[DFT (PBEsol)] NaCl-type NpS, biaxially strained by +0.8% in the (001) plane: theoretical density = 11.20 g/cc, avg. NN distance r_NN = 2.697 Å, shortest S–neighbor distance in the first coordination shell = 2.697 Å, distance from sulfur to the furthest atom in its first coordination sphere = 2.719 Å, strain perpendicular to the (001) plane = -0.030 %
[DFT (PBEsol)] V3WGe8 (Immm, No. 71): near-Fermi-level density of states (DOS, window half-width ≈ 0.4 eV) = 0.412 states/eV per atom
[MACE-MPA-0 (machine-learned potential)] Nb6PdGa (P3, No. 143): bulk modulus K = 146 GPa
[PET-OMat-S (machine-learned potential)] Sn8GeC7 (P-4, No. 81) (remark: without LO-TO splitting): ω_max(Γ) = 1657 cm-1
[DFT (PBEsol)] Cr5NiSe8 (P2/m) (remark: doubtful): near-Fermi-level density of states (DOS, window half-width ≈ 0.4 eV) = 0.449 states/eV per atom, spin polarization near the Fermi level = 52.80 %, maximum local spin moment = 3.001 Bohr magnetons
[GW (G0W0 from r2SCAN)] Ga3Al5Sb7As (R3m, No. 160): calculated band gap = 0.97 eV
[DFT (r2SCAN)] NiSi2P3 (Imm2, No. 44), [001] axis strained uniaxially by +3%: distance from silicon to the furthest atom in its first coordination sphere = 2.281 Å, avg. transverse strain ε_T = -0.919 %
[DFT (PBEsol)] PbCdSSe (Cm, No. 8): d_avg (Cd site to first-shell neighbours) = 2.753 Å
[DFT (PBEsol)] Sr2TeSeV4O16 (C2/m), at 3 GPa (remark: doubtful): directional harmonic mean hole mass ⟨1/m_h*⟩⁻¹ = 2.214 m_0
[PET-OMAD-S+D3(BJ) (machine-learned potential)] Mg3Zn3Se4Te2 (P3m1, No. 156), using the Mg3Cd3Se4Te2 cell parameters: Hill-averaged shear modulus G_H = 15.46 GPa, E_Hill = 40.01 GPa, second-order elastic constant C11 = 58.05 GPa, second-order elastic constant C12 = 20.98 GPa, second-order elastic constant C13 = 16.32 GPa, second-order elastic constant C33 = 67.67 GPa
[DFT (r2SCAN)] CoNi2AuIn2 (P-4m2, No. 115) (remark: not the ground state): net magnetic moment μ = 0.33 μB/atom
[GAM] Cr3Au5 (Cmmm, No. 65) (remark: not the ground state): near-Fermi-level density of states (DOS, window half-width ≈ 0.2 eV) = 0.452 states/eV per atom, spin polarization near the Fermi level = 14.60 %, maximum local spin moment = 3.809 Bohr magnetons
[hybrid DFT (HSE06)] Hf2Ge (I4/mcm), -1.5% uniaxial strain along [110] (remark: doubtful): near-Fermi-level density of states (DOS, window half-width ≈ 0.2 eV) = 0.355 states/eV per atom
[DFT (r2SCAN)] Ba2MgWO6 (P4/mmm, No. 123), ordered P4/mmm structure with 33% unlike-atom pairs: average volume per atom = 13.7 Å3/atom [measured: Ba2MgWO6 (Fm-3m): volume = 13.32 Å³/atom (diffraction)]
[LAK] Na2CaBr4 (I4/mmm, No. 139): average volume per atom = 34.6 Å3/atom
[hybrid DFT (HSE06)] Ce2PdPt5Al4 (Cmmm), on the lattice of Ca2PdPt5Al4: spin polarization near the Fermi level = 3.95 %, maximum local spin moment = 0.998 Bohr magnetons
[DFT (r2SCAN)] TaMo8 (I4/mmm, No. 139), at p = 4.5 GPa: volumetric strain = -1.631 %
[DFT-LDA] Fe5Al3 (Cmmm, No. 65), under uniaxial strain of +1.5% in the [001] direction, other dimensions fixed: net magnetic moment μ = 0.40 μB/atom
[HSE06+D3(BJ)] NbW3S3Se5 (P3m1), +2% biaxial strain in the (0001) plane: near-Fermi-level density of states (DOS, window half-width ≈ 0.4 eV) = 0.201 states/eV per atom
[MEAM (force field)] CoNi2 (C2/m), -3% uniaxial strain along [010], other dimensions held: E(ε) − E(0) = 8.933 meV atom⁻¹, uniaxial normal stress (compression negative) = -8.888 GPa
[hybrid DFT (HSE06)] PbCdSTe (R3m, No. 160): calculated band gap = 0.64 eV
[DFT (r2SCAN)] SrPtGa2Si (I4mm), at 2.5 GPa: calculated band gap = 0.00 eV
[SOGGA11-X] SnSeS (P-4m2, No. 115): calculated lowest direct band-gap energy E_dir = 2.878 eV
[DFT-LDA] Sr2FePbO6 (I4/m, No. 87) (remark: not the ground state): near-Fermi-level density of states (DOS, window half-width ≈ 0.2 eV) = 0.439 states/eV per atom, spin polarization near the Fermi level = -64.07 %, maximum local spin moment = 2.387 Bohr magnetons
[CAM-B3LYP] Cu2HgGeS4 (C2) (remark: doubtful: it includes the strain energy of another functional's geometry): relative energy vs. I-42m ordering = 14.25 meV atom⁻¹
[rev-vdW-DF2] In3GaS4 (Cm), +2% biaxial strain in the (100) plane, other dimensions held: conduction-band effective mass = 0.11 m_0
[PET-OMat-S (machine-learned potential)] Cu4ZnGa3 (R-3m, No. 166): ΔH_f = -0.02 eV per atom
[DFT (PBEsol)] LuInO3 (R3c) (remark: doubtful): directional harmonic mean hole mass ⟨1/m_h*⟩⁻¹ = 1.504 m_0
[DFT-LDA] Pt3TeSe5 (R3, No. 146): near-Fermi-level density of states (DOS, window half-width ≈ 0.2 eV) = 0.282 states/eV per atom
[DFT (PBEsol)] VCr2MgB4 (Pmmm): Debye temperature Θ_D from the average sound velocity = 915.5 K
[hybrid DFT (HSE06)] BaFe4O7 (P63/m, No. 176) (remark: not the ground state): average volume per atom = 13.4 Å3/atom [measured: volume = 13.27 Å³/atom (diffraction)]
[M06-SX] TiPt2S2Se4 (Cm, No. 8): calculated band gap = 1.27 eV